First-principles data

| Formula | Space group | System | Method | Remark | Result | experiment |
|---|---|---|---|---|---|---|
| Nb2Zn | I4/mmm | - | DFT-r2SCAN | doubtful | Drude plasma energy (in the basal plane) 3.429 eV | - |
| trigonal Te (tellurium) | P3$_{1}$21 | - | DFT-PBEsol | - | volume 32 Å³/atom | volume 33.99 Å³/atom (diffraction) |
| orthorhombic TaNi$_{2}$Cu | Pmmm | - | DFT-PBEsol | - | transverse speed of sound in a polycrystal 2.276 km/s; elastic Debye temperature 330.2 K | - |
| Ca4AuCu | I422 | - | DFT-PBEsol | - | density of states within about 0.2 eV of the Fermi level 0.732 states/eV per atom | - |
| tetragonal HfZrN$_{2}$O | I4mm | 3 GPa | DFT-HSE06 | - | calculated smallest direct gap 3.234 eV | - |
| hexagonal CdAg$_{3}$ | P$\bar{6}$m2 | - | DFT-PBEsol | doubtful | mean Fermi velocity 11.63 10⁵ m/s | - |
| tetragonal SrGaAlS$_{4}$ | P4/nbm | - | PET-OMat-S (machine-learned potential) | - | bulk modulus 34 GPa | - |
| rhombohedral CaGa$_{2}$Sb$_{2}$O$_{7}$ | R32 | - | DFT-r2SCAN | without LO-TO splitting | highest zone-center phonon frequency 874 cm-1 | - |
| tetragonal Y$_{2}$PdGa | P4/mmm | - | DFT-PBEsol | - | formation energy -0.8 eV/atom | - |
| orthorhombic TiMo | Amm2 | - | WC | - | calculated band gap 0.0 eV | - |
| trigonal AlB$_{2}$N$_{3}$ | P3m1 | +1% (11$\bar{2}$0) biaxial strain | DFT-PBEsol | - | volume 7 Å³/atom | - |
| orthorhombic SrCu$_{2}$O$_{3}$ | Pmmn | under uniaxial strain of -0.5% in the [001] direction | DFT-PBEsol | - | lattice constant a 3.912 Å; lattice constant b 11.43 Å; lattice constant c 3.476 Å; density 5.613 g/cm³; mean distance to the nearest neighbour 2.005 Å; shortest distance from Sr to its first shell of neighbours 2.608 Å | - |
| KBeAs | P-6m2 | - | GW (G₀W₀@r2SCAN) | - | calculated band gap 2.0 eV | - |
| rhombohedral CaLa$_{2}$TiO$_{6}$ | R3 | same cell size and shape as CaLa$_{2}$HfO$_{6}$ | EV93 | - | mean electronic relative permittivity 4.694; long-wavelength refractive index (mean over directions) 2.167; birefringence (extraordinary less ordinary index) -0.077 | - |
| orthorhombic Pt$_{2}$Cu$_{3}$Ag$_{3}$ | Fmmm | - | EAM (force field) | - | volume 14 Å³/atom | - |
| Ti3Ru3IrRh2Al3 | Imm2 | - | PET-OMat-S (machine-learned potential) | - | volume 14 Å³/atom | - |
| tetragonal Cu$_{2}$AlBSe$_{4}$ | I$\bar{4}$ | +3% strain along the [001] axis, no transverse cell relaxation | HSEsol | - | calculated band gap 2.5 eV | - |
| tetragonal MgCd$_{2}$HgTe$_{4}$ | P$\bar{4}$2m | 3 GPa | DFT (LDA) | - | calculated band gap 0.9 eV | - |
| trigonal SnGeSSe$_{3}$ | P3m1 | - | sX-LDA | - | calculated smallest direct gap 0.851 eV | - |
| orthorhombic MoWGe$_{4}$ | Cmmm | - | MS-B86bl | - | volume 15 Å³/atom | - |
| CdCl3 | C2 | - | DFT-PBEsol | - | formation energy -0.8 eV/atom | - |
| hexagonal IrGe$_{2}$ | P6/mmm | - | WC | - | density of states within about 0.2 eV of the Fermi level 0.837 states/eV per atom | - |
| tetragonal V$_{3}$PdCu | I4mm | - | DFT-r2SCAN | - | phonon-limited resistivity at 300 K 39 μΩ cm | - |
| tetragonal Ti$_{4}$AgAl$_{3}$ | I4/mmm | - | DFT-PBEsol | without LO-TO splitting | highest zone-center phonon frequency 353 cm-1 | - |